First-principles data

formula  space group  case  observed  method  remark  result
RbAu5  P6/mmm  same cell size and shape as BaAu5  -  DFT-LDA  without LO-TO splitting  highest-frequency Γ mode without LO–TO splitting 172 cm-1
Cu2ScAlO4  P-3m1  -  -  rSCAN  -  electron effective mass m* 0.63 m_e
Sn4SSe2Te  Pm  -  -  rev-vdW-DF2  -  electron effective mass m* 0.19 m_e
LiOsO3 (lithium osmate)  R-3c  (0001) in-plane biaxial strain of +0.75%  -  DFT (PBE)  -  volume 10.2 Å³ per atom
CoNi3  R-3m  -  -  EAM (force field)  -  bulk modulus K 183 GPa
ordered SnTe1.5S0.5  Cm  (010) in-plane biaxial strain of -3%  -  r²SCAN+D3(BJ)  -  mean density of states in a window of roughly ±0.4 eV centred on EF 0.398 states/eV per atom; strain energy Es 8.033 meV atom⁻¹; average of the two in-plane principal stresses (tension taken as positive) -1.354 GPa
ScAlO3 (scandium aluminate)  C2/c  -  -  TPSS  -  orientationally averaged effective hole mass (harmonic average) 0.914 m_e
YBi2O4Cl  P4/mmm  +2.25% uniaxial strain parallel to [001]  -  revTPSS  -  electron effective mass m* 0.26 m_e
BaAl4  I4/mmm  -  -  DFT (PBE)  -  mean density of states in a window of roughly ±0.2 eV centred on EF 0.265 states/eV per atom
Ga4Al4N7As  Pm  at 4.5 GPa  -  DFT (PBE)  -  largest As–ligand distance in the first coordination shell 2.304 angstrom; volumetric change -2.815 %
ordered Ba0.5Sr0.5HfO3  Cmmm  -  -  HSE06 hybrid DFT  -  theoretical direct band gap 5.345 eV
Ba3Al2Sn2  Immm  -  -  PET-MAD-S 1.6 (machine-learned potential)  -  E_form -0.65 eV/atom
TiSi (titanium monosilicide)  Cmmm  -  -  DFT (PBE)  -  mean density of states in a window of roughly ±0.2 eV centred on EF 0.602 states/eV per atom
B3 aluminum phosphide  -  +3.6% uniaxial strain parallel to [110]  unstrained AlP (cubic, F-43m): density = 2.4 g/cm³ (300 K)  DFT (PBE)  -  density 2.267 g/cm3; mean nearest-neighbor separation 2.386 angstrom; smallest first-neighbour distance of aluminum 2.386 angstrom; largest Al–ligand distance in the first coordination shell 2.413 angstrom; average Poisson strain -0.914 %
Ni2AuSn  Cmcm  -  -  vdW-DF-C09  -  theoretical bandgap 0.00 eV
SrBaZr2O6  Fm-3m  -  -  r2SCAN meta-GGA  -  density 5.734 g/cm3; mean nearest-neighbor separation 2.262 angstrom
CoAlCu2  P4mm  -  -  DFT (PBEsol)  -  density 7.689 g/cm3; mean nearest-neighbor separation 2.425 angstrom; a 2.903 angstrom; c lattice constant 5.457 angstrom; average of the 12 shortest interatomic distances from the Al site 2.587 angstrom
Ge2SiC  P-4m2  (001) in-plane biaxial strain of -1%  -  revPBE+D3(BJ)  -  mean density of states in a window of roughly ±0.2 eV centred on EF 0.047 states/eV per atom; strain energy Es 2.130 meV atom⁻¹; average of the two in-plane principal stresses (tension taken as positive) -2.134 GPa
ordered In0.5Al0.5Sb  Cm  (100) in-plane biaxial strain of +0.5%  -  DFT (PBE)  -  largest In–ligand distance in the first coordination shell 3.840 angstrom; perpendicular strain ε⊥ along the (100) normal -0.415 %
CuLaC2O6  R-3  -  -  GW (G₀W₀@PBE)  -  theoretical bandgap 2.93 eV
Sn2RuTaO6  Fm-3m  -  -  DFT (PBEsol)  -  theoretical bandgap 0.00 eV
Zr4C3N  Pm-3m  -  -  PET-OMAD-S (machine-learned potential)  -  GH 153.7 GPa; Hill Young's modulus EH 374.4 GPa; stiffness matrix element C11 490.5 GPa; stiffness matrix element C12 86.53 GPa; stiffness matrix element C44 127.9 GPa; ν_VRH 0.218
ordered Mg0.25Hg0.25Zn0.5O  P3m1  -  -  MACE-MPA-0 (machine-learned potential)  -  E_form -1.52 eV/atom
Li2TeO4 (lithium tellurate)  Cmcm  -  -  HSE06@PBE  -  theoretical direct band gap 3.845 eV
Cs2PdI6  I4/mmm  -  -  r²SCAN+rVV10  -  E_form -1.19 eV/atom
SnSi4C3Ge2  R3m  -  -  PET-MAD-S 1.6 (machine-learned potential)  -  E_form 0.31 eV/atom
Mo2S3Se  Pmn21  -  -  PBE+D3(BJ)  -  density 5.687 g/cm3; mean nearest-neighbor separation 2.419 angstrom; a 3.179 angstrom; cell parameter along the b axis 5.501 angstrom; c lattice constant 12.26 angstrom
sodalite-type tetracalcium trialuminate  -  (001) in-plane biaxial strain of -3%  unstrained Ca4Al6O13 (I-43m): volume = 15.12 Å³/atom (diffraction)  DFT (PBE)  -  volume 14.8 Å³ per atom
ordered Ga0.5Al0.5As  P3m1  -  -  GLLB-SC  -  orientationally averaged effective hole mass (harmonic average) 0.229 m_e
GaSb  -  sheet  -  DFT-LDA  -  vacuum work function 4.58 eV
SrNdZnTaO6  F-43m  -  -  MACE-MPA-0 (machine-learned potential)  not the ground state  E_form -2.83 eV/atom
scheelite-type calcium molybdate  -  (001) in-plane biaxial strain of -1%  unstrained CaMoO4 (I41/a): band gap = 4.76 eV (single crystal, optical absorption edge)  HSE06@PBE  -  theoretical bandgap 5.27 eV